Calculated properties

Au6HfY (space group P4mm, no. 99) by DFT-r2SCAN -> formation energy -0.56 eV/atom
Sc2Zr3HgB8Bi (space group P3m1) by DFT-r2SCAN -> formation energy -0.86 eV/atom
Pt3Ni5O12 (space group P1, no. 1) by DFT-r2SCAN -> density 9.13 g/cm³, energy above competing phases 49 meV/atom, cohesive energy 4.59 eV/atom, states at Fermi level 0.12 per eV per atom
zirconium oxide (space group Pbca, no. 61) by DFT-HSE06 -> calculated least direct gap 5.44 eV [lab value: ZrO2 (monoclinic, P21/c): smallest direct gap 5.3 eV (electron energy loss spectroscopy)]
YGeTe (space group P-3m1) by vdW-DF3-opt2 -> calculated band gap 0.00 eV
Na3Ba3Ca3ScB6N12 (space group R3m) by DFT-r2SCAN -> volume 14.9 Å³/atom
Hf4Y4N9 (space group Immm, no. 71) by DFT-r2SCAN -> magnetic moment 0.00 μB/atom
PtMo2O8 (space group Pnnm) by HSEsol -> formation energy -1.49 eV/atom
GaPd2AgSe4 (space group Pmmn, no. 59) by DFT-r2SCAN -> shear modulus 16 GPa, Young's modulus 44 GPa
YWN3 (space group R3c) by DFT-r2SCAN -> volume 12.2 Å³/atom
Sn3ZnAg7GdTe4Se8 (space group P1, no. 1) by r2SCAN+rVV10 -> formation energy -0.36 eV/atom
Hg4CdS5 (space group R3m) by the study of doping limits (r2SCAN, against HSE06's band edges) -> p-type doping limit above the valence-band top 0.19 eV, n-type doping limit below the conduction-band bottom -0.92 eV
Ni2Pd4Cu3In3 (space group I4/mmm), (116) surface, no spin by DFT-r2SCAN -> surface energy 1.32 J/m2
Mg8PbSi7F48 (space group R-3, no. 148), temperature: 1200 by PET-MAD corrected by r2SCAN, by heating in classical dynamics -> temperature of its mean structure's first change of symmetry in dynamics under a potential corrected by DFT 938 K
Nb2Ag2O7 (space group R3m, no. 160) by DFT-r2SCAN -> volume 12.8 Å³/atom
BaSrHfGeO6 (space group F-43m) by DFT-r2SCAN -> shear modulus 112 GPa, Young's modulus 279 GPa